r2SCAN0 run on Ba5SSe4 (Immm), P_Se center (site 2 of 2), 1 in every 20 substituted (remark: doubtful) finished: calculated widest gap in the density of states around EF = 2.378 eV
revPBE0+SOC run on Nb2BaO6 (Pbam), Ge_O center (site 2 of 3), 1 in every 24 substituted finished: calculated widest gap in the density of states around EF = 2.435 eV, calculated ε(lowest unoccupied) − ε(highest occupied) = 2.155 eV [experiment: undoped Nb2BaO6 (C2221): band gap = 3.77 eV (powder, diffuse reflectance)]
DD-PBE0 run on Ga2O3 (P6_3/mmc), In_Ga center (6-fold site), 1 in every 16 substituted finished: calculated widest gap in the density of states around EF = 4.318 eV, calculated ε(lowest unoccupied) − ε(highest occupied) = 4.318 eV [experiment: undoped Ga2O3 (β, monoclinic): band gap = 4.8 eV (approximate)]
HSE06 run on HfGeSi2O8 (Immm) finished: calculated widest gap in the density of states around EF = 4.482 eV, calculated ε(lowest unoccupied) − ε(highest occupied) = 4.482 eV
HSE06+D3(BJ) run on CdI2-type NiO2, Co_Ni center, 1 in every 18 substituted finished: calculated widest gap in the density of states around EF = 2.244 eV, calculated ε(lowest unoccupied) − ε(highest occupied) = 2.244 eV, total spin magnetic moment of the cell = 1 μ_B, maximum spin magnetic moment on a single atom = 1.075 μ_B
r²SCAN run on Zn2CsBO3Cl2 (R32), F_O center, 1 in every 12 substituted finished: calculated widest gap in the density of states around EF = 4.245 eV, calculated ε(lowest unoccupied) − ε(highest occupied) = 0.000 eV
r2SCAN+rVV10 run on chalcopyrite AlAgTe2, In_Ag center, 1 in every 8 substituted finished: calculated widest gap in the density of states around EF = 0.565 eV, calculated ε(lowest unoccupied) − ε(highest occupied) = 0.037 eV [experiment: undoped AlAgTe2 (chalcopyrite, I-42d): band gap = 2.27 eV (direct)]
HSE06 run on Ba4SbBr5 (C2/m) finished: calculated widest gap in the density of states around EF = 2.338 eV, calculated ε(lowest unoccupied) − ε(highest occupied) = 2.338 eV
rVV10 run on Mo3WS3Se5 (P1) finished: calculated widest gap in the density of states around EF = 0.822 eV, calculated ε(lowest unoccupied) − ε(highest occupied) = 0.822 eV
DSH run on Pb4S3Se (Cmmm), neutral V_Se center, 32-atom supercell finished: calculated widest gap in the density of states around EF = 0.216 eV, calculated ε(lowest unoccupied) − ε(highest occupied) = 0.000 eV
DD-RSH-CAM run on Cu2SrO2 (I4_1/amd) finished: calculated widest gap in the density of states around EF = 4.162 eV, calculated ε(lowest unoccupied) − ε(highest occupied) = 4.162 eV [experiment: band gap = 3.3 eV (298 K)]
HSE06 run on InPO4 (I41/amd), neutral P vacancy, 36-atom cell (remark: doubtful) finished: calculated widest gap in the density of states around EF = 2.124 eV [experiment: undoped InPO4 (Cmcm): band gap = 3.8 eV]
HSE06 run on CdCu2GeSTe3 (Cm), I_Te center (site 1 of 2), 1 in every 12 substituted (remark: doubtful) finished: calculated widest gap in the density of states around EF = 0.359 eV
r2SCAN+D3(BJ) run on Hg6SSe5 (C2), Sb substituting for Se (site 2 of 3), 1 in 15 finished: calculated widest gap in the density of states around EF = 0.364 eV, calculated ε(lowest unoccupied) − ε(highest occupied) = 0.184 eV
PBEsol run on YVO4 (I41/amd), Lu substituting for V, 1 in 6 finished: calculated widest gap in the density of states around EF = 1.907 eV, calculated ε(lowest unoccupied) − ε(highest occupied) = 0.455 eV [experiment: undoped YVO4 (I41/amd): band gap = 3.5 eV (host of activated phosphor)]
r2SCAN+D3(BJ) run on Cd2BeMgTe4 (P1), As_Te center (site 1 of 4), 1 in every 16 substituted finished: calculated widest gap in the density of states around EF = 1.919 eV, calculated ε(lowest unoccupied) − ε(highest occupied) = 0.000 eV
LDA run on ZnCd2MgTe4 (P1), Ag_Mg center, 1 in every 4 substituted finished: calculated widest gap in the density of states around EF = 0.860 eV, calculated ε(lowest unoccupied) − ε(highest occupied) = 0.000 eV
DD-RSH-CAM run on Na2HOBr (P2_1/m) finished: calculated widest gap in the density of states around EF = 7.012 eV, calculated ε(lowest unoccupied) − ε(highest occupied) = 7.012 eV
r²SCAN run on USrSe2O8 (P-1) finished: calculated widest gap in the density of states around EF = 2.233 eV, calculated ε(lowest unoccupied) − ε(highest occupied) = 2.233 eV
HSE06 run on PbCdKCs (Ama2), In_Pb center, 1 in every 8 substituted (remark: doubtful) finished: calculated widest gap in the density of states around EF = 0.396 eV, calculated ε(lowest unoccupied) − ε(highest occupied) = 0.396 eV
HSE12 run on ScYLa2O6 (R3), Sr_La center (site 2 of 2), 1 in every 6 substituted finished: calculated widest gap in the density of states around EF = 5.411 eV, calculated ε(lowest unoccupied) − ε(highest occupied) = 0.168 eV, total spin magnetic moment of the cell = 1 μ_B, maximum spin magnetic moment on a single atom = 0.264 μ_B
r²SCAN run on Mg3Cd5Te8 (Pm), As substituting for Te (site 4 of 8), 1 in 16 finished: calculated widest gap in the density of states around EF = 1.627 eV, calculated ε(lowest unoccupied) − ε(highest occupied) = 0.000 eV
evGW0@r2SCAN run on Zn8S7Se (P-4m2) finished: calculated widest gap in the density of states around EF = 3.417 eV, calculated ε(lowest unoccupied) − ε(highest occupied) = 3.417 eV
r²SCAN run on tetragonal TiSrO3 (I4/mcm), Ba_Sr center, 1 in every 8 substituted (remark: doubtful) finished: calculated widest gap in the density of states around EF = 2.247 eV, calculated ε(lowest unoccupied) − ε(highest occupied) = 2.247 eV [experiment: undoped TiSrO3 (perovskite, I4/mcm): band gap = 3.26 eV (single crystal, 3 K, optical absorption)]